compound, space group, case, theory, remark, result, experiment
Pd7TlGe2, I4/mmm, -, r2SCAN, -, bulk modulus 152 GPa, -
Zr₁₅HfO₃₂(-311), "P1, triclinic", -, r2SCAN, -, surface formation energy 1.4 J m-2, -
Ga₂Si₂O₇, "P-1, triclinic", -, HSE06, -, calculated Eg^dir 6.00 eV; calculated band gap in the presence of spin-orbit coupling 5.75 eV, -
β-Mo₃Fe₂O₁₂, -, -, r2SCAN, -, highest magnetic moment on any atom 3.91 μ_B; spontaneous magnetization 0.00 T; energy change from FM to the most stable non-FM ordering -14 meV per magnetic atom, "Mo3Fe2O12 (monoclinic, P21/c): ordered moment = 4.34 μB (for Fe, 2 K, average over the Fe sites, powder neutron diffraction)"
fergusonite NbNdO₄, -, -, PBEsol, -, PBEsol energy gap between non-f states at the valency found in the Hubbard-I limit 3.7 eV, -
V₂Zn₄O₉, "P2₁, monoclinic", -, HSE06, -, ΔEf -2.0 eV atom⁻¹, -
AuNb₂Ta, "Ama2, orthorhombic", -, r2SCAN, the magnetic order is undecided, highest magnetic moment on any atom 0.15 μ_B; spontaneous magnetization 0.10 T; magnitude of the spin polarization at the Fermi level 11 %; energy change from FM to the most stable non-FM ordering 1 meV per magnetic atom, -
Zn₂Cd₃TeSe₄(152), "Imm2, orthorhombic", -, r2SCAN+rVV10, -, electron affinity (semilocal DFT) 4.60 eV; VBM depth below vacuum (semi-local functional) 5.42 eV, -
Cs₃IO₅, "Cmcm, orthorhombic", -, r2SCAN, -, volumetric mass density 5.05 g/cm3; energy relative to the most stable decomposition products -59 meV/atom; cohesive energy 3.19 eV atom⁻¹, -
Cu2HfTe3, C2/m, -, r2SCAN+rVV10, -, volumetric mass density 7.78 g/cm3; energy relative to the most stable decomposition products -24 meV/atom; cohesive energy 4.29 eV atom⁻¹, -
Al₃BC, "P6₃/mmc, hexagonal", -, HSE06, -, calculated Eg^dir 2.35 eV; volumetric mass density 2.86 g/cm3; energy relative to the most stable decomposition products 7 meV/atom, -
perovskite SnCdO₃, -, -, HSEsol, -, calculated Eg^dir 2.72 eV; calculated band gap in the presence of spin-orbit coupling 2.72 eV; volumetric mass density 7.88 g/cm3; energy relative to the most stable decomposition products 12 meV/atom, "band gap = 3.0 eV (powder), optical gap = 3.0 eV (at an unstated temperature), density = 7.615 g/cm³ (perovskite type, X-ray cell volume)"
Zr8BC7, Fm-3m, no spin, r2SCAN, -, volume per atom 13 Å3/atom, -
CdSr₂As₂, "Cmc2₁, orthorhombic", -, HSE06, -, calculated Eg^dir 1.19 eV, -
AgKO, "I4/mmm, tetragonal", -, an optimally tuned hybrid (PBE-based), -, tuned fraction of short-range exact exchange 21.0 %; mean-square spread of the Wannier orbital chosen for optimal tuning 1.17 Å², -
CuMnZr₄, "I422, tetragonal", -, r2SCAN, -, volume per atom 20 Å3/atom, -
ZrCu₂Ba₂S₅, "C2/m, monoclinic", -, r2SCAN, -, equilibrium crystal shape (ECS) elongation 1.73; flatness of the crystal's equilibrium form 1.14; proportion of the equilibrium particle surface occupied by the dominant facet type 53 %; mean specific surface energy of the Wulff polyhedron 0.41 J m-2; energy of formation for a particle 5 nanometres in size -1.599 eV atom⁻¹; Wadell sphericity of the Wulff polyhedron 0.82, -
Er3Mn2Co7, R-3m, -, r2SCAN, -, volumetric mass density 9.60 g/cm3; energy relative to the most stable decomposition products 9 meV/atom; DOS(EF) 0.61 per eV per atom, -
double perovskite MoZnBa₂O₆, -, -, r2SCAN, -, volume per atom 13 Å3/atom, -
GeSi₂O₆(001), "C2, monoclinic", -, r2SCAN, -, ionization potential (IP) 8.8 eV, -
UCaSr₂O₆(011), "P2₁/c, monoclinic", -, r2SCAN, -, surface formation energy 1.1 J m-2, -
HgPd₃₁La₁₆B₃₂C₁₆, "I-42m, tetragonal", -, r2SCAN, -, magnetic moment 0.0 μB/atom, -
GaSiSe₃, "P-31m, trigonal", -, r2SCAN+rVV10, -, hydrogenic donor binding energy 9.6 meV; effective Bohr radius of a hydrogenic donor 52.1 Å; static permittivity εs in the screened Coulomb potential of a point charge 14.8, -
Sr16Cu7MoO28, P1, -, r2SCAN+U, -, volume per atom 14 Å3/atom, -
W₇Zr₂₄NiN₄₈, "Cm, monoclinic", -, r2SCAN, -, volume per atom 12 Å3/atom, -
Al₃Cu₂Sr, "P6/mmm, hexagonal", -, r2SCAN, -, average vacancy-set energy 1.51 eV, -
BaSr2Ca2F10, I4/mmm, -, r2SCAN, -, bulk modulus 76 GPa, -
Al₃Ti, "I4/mmm, tetragonal", -, r2SCAN, -, ΔEf -0.4 eV atom⁻¹, "Al3Ti (γ, I4/mmm): formation enthalpy = -142.3 kJ/mol"
Si₇C, "P-43m, cubic", -, B3LYP, -, ΔEf 0.2 eV atom⁻¹, -
InY₆Si₂(111), "Immm, orthorhombic", -, r2SCAN, -, WF 3.5 eV, -
gamma-CaSO₄, "P6₂22, hexagonal", -, HSE06, -, calculated Eg^dir 7.62 eV, -
HoSeBr, "Pmmn, orthorhombic", -, r2SCAN+D4, -, bulk modulus 24 GPa, -